half-Heusler ThNiSn by HSE06 → calculated band gap 0.55 eV
monoclinic O6 Si2 Zr1 in C2/c, #15 by an optimally tuned hybrid with spin-orbit coupling → calculated band gap 8.43 eV
orthorhombic Ba1 Ca1 Sn1 in Pnma, #62 by r²SCAN+rVV10 → calculated band gap 0.48 eV
cubic LuGG in Ia-3d, #230 by r2SCAN → calculated band gap 4.05 eV [experimental value: optical gap = 5.53 eV (295 K, absorption onset)]